Computed values

| formula | symmetry | case | theory | volume per atom [Å^3/atom] | lab value |
|---|---|---|---|---|---|
| S8 Sn1 Ti2 Zr1 | C2/m, #12 | - | PBE+D3(BJ) | 20.2 | - |
| Mn6 N2 Pd1 Ru1 | P4/mmm, #123 | +1.5% (001) biaxial strain | SevenNet-0 (machine-learned potential) | 11.6 | - |
| O2 Sn1 | Fd3̄m, #227 | - | r²SCAN+D3(BJ) | 28.3 | O2 Sn1 (P42/mnm): volume 11.92 Å³/atom (diffraction) |
| As1 Ga3 Sb2 | Imm2, #44 | +0.8% (001) biaxial strain | DFT-PBEsol | 26.8 | - |
| Hf1 O5 W1 | I4mm, #107 | - | DFT-PBEsol | 19.2 | - |
| Ga2 La1 | P6/mmm, #191 | - | revPBE | 24.9 | volume 23.72 Å³/atom (293 K, diffraction) |
| Cu3 Nb1 S1 Se3 | R3m, #160 | - | DFT-PBEsol | 21.4 | - |
| PbAlS2F | P4/mmm | - | rSCAN | 17.5 | - |